Compound, Space group, Case, expt., Functional, Remark, Result
antifluorite disodium telluride(111) surface, -, 12.3-Å-thick slab, -, PBE0@PBE, -, ionization potential 5.03 eV
In2SeS, R3m, "sheet, 4 layers", -, PBE+D3, doubtful, ionization potential 6.08 eV
ordered GaP0.8As0.2(11-20) surface, #160, 3.9-Å-thick slab, -, GGA-PBEsol, -, mean distance to the nearest neighbour 2.299 Å; distance between the film's outermost nuclei 2.645 Å; shortest distance between two atoms 2.283 Å
beta-Ga2O3, C2/m, "(110) surface, 9.0 Å film", -, PBE+D3(BJ), doubtful: it includes the strain energy of another functional's geometry, surface energy 1.68 J/m²
elemental silicon, -, "neutral silicon self-interstitial (Si(i)), 54 atoms per supercell", "undoped Si (diamond structure, Fd-3m): band gap = 1.12 eV", revPBE, -, computed widest gap near the Fermi level 0.611 eV; computed gap between filled and empty levels 0.000 eV
titanium(IV) fluoride, #139, -, -, vdW-DF-cx, -, volume 12.5 Å³ per atom
orthorhombic Ag3Sn(100) surface, -, 9.8-Å-thick slab, -, GGA-PBE, -, surface energy 0.55 J/m²
orthorhombic germanium(II) selenide, -, -, "smallest direct gap = 1.21 eV (orthorhombic layered, 300 K, photoreflectance)", HSE06@PBE, -, computed smallest direct gap 1.361 eV
Ge2NI, #31, -, -, rev-vdW-DF2, -, volume 23.3 Å³ per atom
fcc elemental magnesium, -, "neutral vacancy (V(Mg)), relative to the pure elements, supercell of 27 atoms", "Mg (hcp, P63/mmc): vacancy formation energy = 0.89 eV (one of two values listed)", GGA-PBE, doubtful: it includes the strain energy of another functional's geometry, defect formation energy 0.97 eV
PdPtS2(100) surface, #10, 9.2-Å-thick slab, -, GGA-PBE, -, electron affinity 5.24 eV
wurtzite BeO, P63mc, "neutral Be vacancy, 36-atom cell, Be-rich", -, DFT-LDA, doubtful: it includes the strain energy of another functional's geometry, defect formation energy 9.21 eV
ordered Hf0.5Zr0.5O2, #11, -, -, GGA-PBEsol, -, volume 10.9 Å³ per atom
akimotoite (MgSiO3), R-3, "neutral Si-on-Mg antisite, 40-atom cell", -, DFT-LDA, -, mean outward shift of the defect site's first shell of neighbours 0.088 Å; largest shift of a host atom 0.193 Å
TaMoS2Te2, #187, "neutral molybdenum self-interstitial (Mo(i)), relative to the pure elements, supercell of 24 atoms", -, rev-vdW-DF2, -, defect formation energy 1.87 eV
BaSr2Hg3, P-3m1, -, -, DFT-LDA, doubtful: it includes the strain energy of another functional's geometry, energy of mixing from SrHg and BaHg in the Pm-3m structure 6.139 meV/atom
MgPb(001) surface, #51, 5.3-Å-thick slab, -, GGA-PBEsol, -, work function 4.05 eV
W2MoS6, Cm, "sheet, 1 layer", -, GGA-PBE, -, computed smallest direct gap 1.848 eV
O3-NaCoO2, R-3m, "(11-20) surface, 5.8 Å film", -, r²SCAN, -, ionization potential 3.55 eV
ordered Ge0.5Si0.5O2, #113, "aluminum incorporated on the silicon sublattice (Al(Si)), 1 in every 4 substituted", -, PBE+D3, doubtful: it includes the strain energy of another functional's geometry, substitution energy 0.53 eV
CsCl-type CoFe(110) surface, -, 15.8-Å-thick slab, -, GGA-PBE, doubtful: it includes the strain energy of another functional's geometry, surface energy 2.59 J/m²
ordered Ba0.5Sr0.25Ca0.25TiO3, #139, -, -, GGA-PBEsol, -, mean electron mass 0.52 electron masses
wurtzite indium monoantimonide(10-10) surface, -, 16.1-Å-thick slab, -, GGA-PBE, -, surface energy 0.30 J/m²
CuZnS2, #156, "phosphorus incorporated on the sulfur sublattice (P(S)) (next to 1 Cu and 3 Zn), 12.5% P-doped, under +2% (0001) epitaxial strain", -, GGA-PBEsol, -, density of states within about 0.4 eV of the Fermi level 0.603 states/eV per atom
wurtzite aluminium arsenide(10-10) surface, #186, 3.5-Å-thick slab, AlAs (F-43m): electron affinity = 3.5 eV (approximate value), PBE+D3(BJ), -, electron affinity 3.24 eV
Ni2Cu3, #12, -, -, DFT-LDA, doubtful, density of states within about 0.2 eV of the Fermi level 0.711 states/eV per atom
beta-hafnium nitride iodide, -, "2D form, 2 layers thick", -, GGA-PBE, -, computed band gap 0.86 eV
Hf3S5Se, P3m1, "neutral Se vacancy, 36-atom cell", "undoped Hf3S5Se (alloy, P-3m1): band gap = 1.73 eV (300 K, optical absorption edge)", r²SCAN, "doubtful: the moment doesn't fit the electron count, so bands are partly filled on this k-mesh", computed widest gap near the Fermi level 0.530 eV; computed gap between filled and empty levels 0.000 eV
Ti2NbN3(001) surface, #139, 12.8-Å-thick slab, -, GGA-PBEsol, -, density of states within about 0.2 eV of the Fermi level 0.464 states/eV per atom
AuHO2, #31, -, -, AM05, -, computed band gap 0.00 eV
ferric niobate(010) surface, #65, 6.7-Å-thick slab, -, GGA-PBEsol, not the ground state, mean distance to the nearest neighbour 1.929 Å; distance between the film's outermost nuclei 6.122 Å; shortest distance between two atoms 1.887 Å
TaNbO5, Pm, -, -, HSE06@PBE, -, computed widest gap near the Fermi level 3.647 eV; computed gap between filled and empty levels 3.647 eV